Simulation summary

Formula, Space group, Case, Method, Cell volume per atom [Å^3/atom], measured
ordered AlP0.5As0.5, P-4m2, -, DFT (PBEsol), 21.7, -
Ga2Ti5N3, R-3m, -, PET-OMat-S (machine-learned potential), 12.5, -
Ni4Rh3PdAs2P2, P1, -, r2SCAN meta-GGA, 12.7, -
C18H8N4O2, C2/m, -, SevenNet-0+D3(BJ) (machine-learned potential), 9.4, "volume = 10.04 Å³/atom (296 K, diffraction)"
AlMn2B2 MAB phase, -, uniaxial strain ∥ [001]: +2%, HSE06 hybrid DFT, 8.9, unstrained AlMn2B2 (Cmmm): volume = 9.35 Å³/atom (diffraction)
AuY4AsSe2, P2/m, uniaxial strain ∥ [010]: +1.6%, DFT (PBEsol), 23.9, -
Mg5Be2Se3Te4, R3m, -, DFT (PBEsol), 26.9, -
SnPt3, Fm-3m, -, r2SCAN meta-GGA, 16.6, SnPt3 (Pm-3m): volume = 16.00 Å³/atom (diffraction)
TiNa2F6, P-31m, -, r2SCAN meta-GGA, 12.6, TiNa2F6 (P-3m1): volume = 13.93 Å³/atom (diffraction)
A15 V3Si, Pm-3n, -, DFT (PBEsol), 12.6, volume = 13.15 Å³/atom (diffraction)
Pt3Co4, I4/mmm, -, MACE-MPA-0 (machine-learned potential), 13.2, -
YLaO2Te, I4mm, biaxially strained by -1.6% in the (001) plane, HSE06 hybrid DFT, 20.2, -
AuNaC2, P4/mmm, -, HSE06 hybrid DFT, 18.7, -
NbSiSe, P4/nmm, -, r2SCAN+D3(BJ), 18.2, -
C14H10B2Cl4O4, P-1, -, rVV10, 11.8, -
PdNi2Co4Fe, Pm, -, r2SCAN meta-GGA, 11.5, -